DFT results

Calculations on NV⁻ in 3C-SiC with side C at (+0.1, +2, −1.9)% strain with r2SCAN energies of spin-polarised determinants yield a singlet-minus-triplet energy difference of 0.057 eV. With our DFT code (LDA), we obtain for P in Si(001) (Δμ_Sb = −0.28 eV) a surface energy (E$_{surf}$) of 0.733 J m-2, a threshold chemical potential for clearing of -0.909 eV and a distance from a phase boundary of 0.63 eV. Calculations on Nb$_2$ThSi$_2$C (space group P4/mmm) with r2SCAN yield an average volume per atom of 17.3 Å³/atom. Calculations on Ce3InN (space group Pm-3m) (no spin) with PBE yield a ρ of 7.70 g/cm^3, a cohesion energy of 4.93 eV/atom and a density of states at the Fermi energy of 3.55 per eV per atom. With r2SCAN, we obtain for AlPtTi (space group P6$_3$/mmc) a net spin moment of 0.00 μB/atom. Calculations on the (01$\bar{1}$5) TiHgO$_3$ surface (space group R$\bar{3}$c) with r2SCAN+rVV10 yield an electron affinity E$_{ea}$ calculated with a semilocal XC functional of 4.44 eV and an ionization energy (IE) calculated with a semilocal XC functional of 6.26 eV. With r2SCAN, we obtain for YKF$_4$ (space group P4/mmm) a formation enthalpy of -4.00 eV/atom. Calculations on LiLaO2 (space group P21/c) with r2SCAN yield a formation enthalpy of -3.05 eV/atom. Calculations on the (10$\bar{1}$1) Pd$_5$Sr surface (space group P6/mmm) with r2SCAN yield a specific surface energy of 1.44 J m-2. With VASP (PBEsol), we obtain for Au Σ5(310) with Y a grain-boundary energy γ$_{GB}$ of -0.218 J m-2, a work of separation per unit area of 2.40 J m-2, a ΔE$_{seg}$ of -1.25 eV per solute and a weakest-bound solute segregation energy of -1.25 eV. Calculations on the (211) Nb surface with PBE yield a workfunction of 3.82 eV. In experiments on it, the work function is 4.45 eV ((211) face). With r2SCAN+rVV10, we obtain for the (111) ThP$_2$ surface (space group P4/nmm) a workfunction of 3.92 eV. With r2SCAN, we obtain for CoThGe (space group Pnma) a max. atomic moment of 1.20 μB, a magnetic polarization J of 0.19 T, an unsigned degree of spin polarisation at E$_F$ of 19 % and a ferromagnetic stabilization energy relative to the lowest competing magnetic order of 8 meV per magnetic atom. With HSE06, we obtain for AlLaF$_6$ (space group R$\bar{3}$) a calculated band gap E$_g$ of 9.09 eV. With r2SCAN, we obtain for ThOF$_2$ (space group P6$_3$/mmc) an average volume per atom of 13.0 Å³/atom. With r2SCAN, we obtain for MgNbN2 (space group R-3m) a formation enthalpy of -1.22 eV/atom. Calculations on AlTeI (space group R$\bar{3}$m) with r2SCAN+rVV10 yield a formation enthalpy of -0.64 eV/atom. Calculations on the (001) TaTi$_2$ surface (space group I4/mmm) with PBE yield a specific surface energy of 1.53 J m-2. Calculations on SnGa$_2$O$_4$Cl$_2$ (space group C2/m) with r2SCAN+rVV10 yield an electron effective mass of 0.38 m_e. Calculations on interstitial H in Ba2V2O7 (space group P-1) with the study of a defect in HSE06 (on r2SCAN's structures) yield a HSE06 ionization energy of the deepest defect level, measured from the nearer band edge of 1.74 eV and an E$_C$ − E$_D$ of interstitial hydrogen (HSE06) of 1.74 eV. With r2SCAN, we obtain for IrPS (space group P21/c) a B$_0$ of 204 GPa. Calculations on K4ZnO3 (space group Aea2) with r2SCAN yield a calculated minimum direct band gap of 1.95 eV. With r2SCAN+rVV10, we obtain for HgGeO₃ (space group R3̄) a net spin moment of 0.00 μB/atom. With r2SCAN, we obtain for α-Ca$_2$P$_2$O$_7$ a formation enthalpy of -3.00 eV/atom. Experimentally, it has a formation enthalpy of -3336.7 kJ/mol, or -3.1439 eV/atom (α, 298 K). With r2SCAN, we obtain for Pd2Ga3 (space group P-3m1) a formation enthalpy of -0.54 eV/atom. With PET-MAD, we obtain for the (001) SnThLiSb surface (space group P4/nmm) a transition-state energy E$_{TS}$ for dissociative adsorption of NH$_3$ (ML force field for both relaxation and energies) of 0.23 eV, a machine learning force field (MLFF) energy of nondissociative NH$_3$ adsorption at MLFF-relaxed geometries of -0.83 eV and a MLIP energy of adjacent coadsorbed NH$_3$ fragments (MLIP-relaxed structures) of -1.12 eV. With PBE, we obtain for the (110) surface of B2 PdBe (space group Pm-3m) a specific surface energy of 1.63 J m-2. With VASP (PBEsol), we obtain for 1400 °C-grown cubic AlN (anion share 1) Mg-doped to 10^19 cm⁻³ an acceptor level measured from the valence-band edge of 0.252 eV. Calculations on the (0001) surface of Cs3C8 (space group P-6m2) (another cut) with r2SCAN+rVV10 yield a specific surface energy of 0.15 J m-2. With Quantum ESPRESSO (PBE, charged gate), we obtain for 1% tensile-strained H/Si$_2$Ge$_1$/NC with a 2D hole concentration of 2.45e13 cm⁻² a Stark-effect gap shift ΔE$_g$ of -98 meV. With our DFT code (PBE), we obtain for Ag on 3-plane ZnS on GaP(110) an energy barrier for electrons of 1.74 eV, a log10 of the density of states at midgap of 12.96 per eV and cm² and a work of separation per unit area of 0.858 J m-2. Calculations on Pd$_6$Ca$_2$B (space group P4/mmm) with r2SCAN yield a net spin moment of 0.00 μB/atom.